Computed values

Sr2Ca3Ir2 [P-1] by LDA → density of electronic states g(E) within roughly 0.4 eV on either side of the Fermi level 0.476 states/eV per atom
Pt2Cu5(001) slab [C2/c], d_slab = 17.0 Å by MEAM (force field) → E_surf 1.9 J/m²
Ba4Sr3MgSi4 [Pm] by LAK (remark: doubtful: it includes the strain energy of another functional's geometry) → mixing enthalpy with respect to Pnma BaSrSi and Pnma BaMgSi 21.98 meV/atom
CoPtCu4 [P-3m1], (11-20) surface, 7.8 Å film by PET-OMat-S (machine-learned potential) → E_surf 1.7 J/m²
TaNb6C3N4 [Cm], O substitutional on N (O(N)) (site 4 of 4), 1 out of 12 by r²SCAN → substitutional energy -2.2 eV
La4MnOSe6 [P63mc] by GGA-PBEsol → theoretical widest DOS gap near the Fermi level EF 0.685 eV, theoretical energy of the lowest unoccupied state relative to the highest occupied state 0.685 eV
BaCaZn2Ga2 [P-3m1] by r2SCAN-L → density of electronic states g(E) within roughly 0.4 eV on either side of the Fermi level 0.487 states/eV per atom
Heusler VCo2Ga, Ir substitutional on Co (Ir(Co)), with 25% iridium by r²SCAN (remark: doubtful: the average over energy may be far from the value at the Fermi level itself, and can even change the other way) → spin polarisation near the Fermi level 79.33 %
Sc3Ru3Ge2Si(10-10) slab [P-62m], d_slab = 6.0 Å by HSE → electron work function 3.9 eV
Mo2VSe5Te [Cm] by rVV10 → theoretical band gap 0.0 eV
Au5Cu3 [Cmmm], Cd substitutional on Au (Cd(Au)) (site 1 of 3), 1 out of 20 by r2SCAN+rVV10 → substitutional energy -0.3 eV
WMoS3Se [Pmc21], Cl substituting for S (site 3 of 3), 1 in 12 by SevenNet-l3i5+D3(BJ) (machine-learned potential) → substitutional energy 0.2 eV
Ti4CoSn [P4/mcc] by PET-OMat-S (machine-learned potential) (remark: without LO-TO splitting) → maximum zone-center phonon frequency (no LO-TO splitting) 290 1/cm
SrCuSF(100) slab [P4/nmm], d_slab = 13.6 Å by r²SCAN → theoretical smallest direct gap 1.978 eV [experiment: bulk SrCuSF (P4/nmm): band gap 3.1 eV]
half-Heusler TmNiSb(110) slab, d_slab = 4.4 Å by r²SCAN (remark: doubtful: the cell isn't fully relaxed) → density of electronic states g(E) within roughly 0.2 eV on either side of the Fermi level 1.379 states/eV per atom, spin polarisation near the Fermi level -71.22 %, maximum spin magnetic moment on a single atom 1.552 μB
HfPtAl [P31m], neutral missing Pt atom (V(Pt)) (next to 6 Al and 3 Hf), relative to the pure elements, supercell of 27 atoms by PET-OMAD-S (machine-learned potential) → formation energy 3.0 eV